Simulation summary

Within HSE06+D3(BJ), a phosphorus dopant on a sulfur site (P_S) (6-fold site) in ikunolite (Bi4S3) (R-3m, No. 166) (substitution level 1/12) (remark: doubtful: it includes the strain energy of another functional's geometry) is found to have a substitution energy of 1.05 eV.
Measurements on Cs2CrF6 (Fm-3m) find a volume of 20.40 Å³/atom (diffraction). Cs2CrF6 (Fm-3m, No. 225) was studied in DFT (r2SCAN), where its V/N equals 19.9 Å³ per atom.
The (100) surface of MgRh2Ni (I-4m2, No. 119) (3.7-Å-thick slab) was studied in r²SCAN+rVV10, where its work function Φ equals 4.24 eV.
An arsenic dopant on a tellurium site (As_Te) (next to 3 Cd and 1 Mg) in Mg3Cd3S4Te2 (P3m1, No. 156) (substitution level 1/8) was studied in B3LYP (remark: doubtful), where its computed largest Eg near the Fermi energy equals 0.517 eV, its M_tot per cell equals 0.000 μ_B and its largest local spin magnetic moment μ_spin equals 0.000 μ_B.
The (10-10) surface of CoAg (P-3m1, No. 164) (4.7-Å-thick slab) was studied in hybrid DFT (HSE06), where its work function Φ equals 4.37 eV.
A zirconium dopant on a zinc site (Zr_Zn) in InGaZnO4 (R3m, No. 160) (substitution level 1/7) was studied in DFT (PBEsol) (remark: doubtful), where its substitution energy equals -2.83 eV.
Within BLYP, the (100) surface of Ru2PtCuAl2 (Cmmm) (8.3 Å film) is found to have a work function Φ of 4.26 eV.
Mg4Ni3Cu (C2/m, No. 12) was studied in hybrid DFT (HSE06), where its computed bandgap energy equals 0.00 eV.
Within hybrid DFT (HSE06), a boron dopant on a carbon site (B_C) (site 2 of 5) in Zr2Ta2MoC5 (Imm2, No. 44) (substitution level 1/15) is found to have a N(E) within ~0.4 eV of EF of 0.226 states/eV per atom.
The (001) surface of Nb3CN2 (Immm, No. 71) (4.7-Å-thick slab) was studied in DFT (r2SCAN), where its nearest-neighbor distance averaged over all atoms equals 2.144 Å, its vertical distance between the film's topmost and bottommost nuclei equals 3.049 Å and its shortest interatomic distance equals 2.105 Å.
In6PAs5 (R3, No. 146) was studied in HISS, where its computed largest Eg near the Fermi energy equals 0.916 eV and its computed energy gap between occupied and unoccupied states equals 0.916 eV.
The (101) surface of Zr4NiBi2 (I4/mcm, No. 140) (4.6-Å-thick slab) was studied in DFT (r2SCAN), where its nearest-neighbor distance averaged over all atoms equals 2.672 Å, its vertical distance between the film's topmost and bottommost nuclei equals 3.935 Å and its shortest interatomic distance equals 2.441 Å.
The (110) surface of Ir3Pt (P4/mmm) (3.8 Å film) was studied in r²SCAN+SOC (remark: doubtful: it includes the strain energy of another functional's geometry), where its surface energy equals 2.75 J/m2.
Within r²SCAN+rVV10, Po substituting for Te (site 2 of 2) in Sn6S2SeTe3 (C2/m) (1 in 9) (remark: doubtful: the cell's symmetry or starting geometry may have kept it from a lower structure) is found to have a substitution energy of 0.37 eV.
The (110) surface of WPd2Ag (P4/mmm, No. 123) (3.9-Å-thick slab) was studied in DFT (r2SCAN), where its surface energy equals 1.92 J/m2.
Within N12, the (100) surface of Hf2ZrN (Cmmm, No. 65) (7.2-Å-thick slab) is found to have a work function Φ of 3.66 eV.
The (100) surface of BaInP (Pnma) (3.8 Å film) was studied in DFT (PBEsol), where its valence band maximum below the vacuum level equals 3.15 eV.
A neutral vacancy on the hafnium sublattice (V_Hf) in HfWSi (Pnma, No. 62) (cell size N_atoms = 24) was studied in hybrid DFT (HSE06), where its N(E) within ~0.4 eV of EF equals 0.233 states/eV per atom.
Within DFT (PBEsol), a silver dopant on a zinc site (Ag_Zn) (site 1 of 2) in La4Zn3Si5 (P-6m2, No. 187) (substitution level 1/9) is found to have a N(E) within ~0.4 eV of EF of 0.479 states/eV per atom.
The (010) surface of SnSi3 (Imm2, No. 44) (film thickness: 13.2 Å, termination: H) was studied in hybrid DFT (HSE06), where its computed direct band gap equals 0.875 eV.
Neutral interstitial hydrogen (H_i) in VW7 (P4/mmm, No. 123) (cell size N_atoms = 32) was studied in r²SCAN+SOC, where its N(E) within ~0.4 eV of EF equals 0.361 states/eV per atom.
BaMgPtGe2 (I-4m2, No. 119) was studied in SG4 (remark: doubtful: it includes the strain energy of another functional's geometry), where its E_f equals -0.62 eV/atom.
A titanium dopant on a manganese site (Ti_Mn) in Cu2Sb-type MnAlGe (substitution level 1/8) was studied in PBEsol+DMFT, where its maximum PM-phase persistent d-shell moment equals 2.255 μ_B and its largest instantaneous d-shell magnetic moment equals 2.771 μ_B.
Within DFT (PBEsol), the (100) surface of In2Ga2S5Se (C2) (18.6 Å film) (remark: doubtful: the cells may differ in a second way, such as a distortion that only some of them made, so their differences needn't come from the stated change) is found to have an E_vac − E_CBM of 5.11 eV.